Simulation summary

| Crystal | Symmetry | Case | Method | Remark | Result | measured |
|---|---|---|---|---|---|---|
| AlGaN₂ | Pmc2₁, #26 | - | DFT-r2SCAN | - | volume 10.9 Å^3/atom | - |
| ThCr2Si2-type LaCo₂P₂ | - | P = 6 GPa | vdW-DF2 | without LO-TO splitting | highest Γ-point phonon frequency 354 cm⁻¹ | LaCo2P2 (I4/mmm) at ambient pressure: highest zone-centre phonon = 347.6 cm⁻¹ (single crystal, Raman) |
| Mn₂CoSn | F-43m, #216 | uniaxial [111] strain of +2.4% | DFT-HSE06 | - | calculated band gap 0.00 eV | - |
| Ga₂AlBSb₄ | P-42m, #111 | - | DFT-HSE06 | - | calculated minimum direct band gap 0.878 eV; reciprocal of the direction-averaged inverse hole effective mass 0.136 mₑ | - |
| MgSc₂Te₄ | R-3m, #166 | - | HSE06+D3 | without LO-TO splitting | highest Γ-point phonon frequency 273 cm⁻¹ | - |
| Rh₁₀ZnCd | I4/mmm, #139 | - | DFT-r2SCAN | - | electronic density of states near the Fermi level (within about 0.4 eV) 1.196 states/eV per atom; largest normal-mode wavenumber at the simulation cell's Brillouin-zone center 229.3 cm⁻¹; ΔE_mix vs. P4/mmm Rh₅Zn and P4/mmm Rh₅Cd 11.31 meV atom⁻¹ | - |
| Cd₂Hg₂ZnSe₅ | Cm, #8 | (001) biaxial strain, ε = +1.5% | PET-OMAD-S (machine-learned potential) | without LO-TO splitting | highest Γ-point phonon frequency 204 cm⁻¹ | - |
| IrIn₂ | I4/mcm, #140 | - | PET-OMat-S (machine-learned potential) | - | GH 41.16 GPa; Hill Young's modulus EH 106.7 GPa; C11 126.5 GPa; C12 78.48 GPa; C13 45.63 GPa; C33 197.6 GPa | - |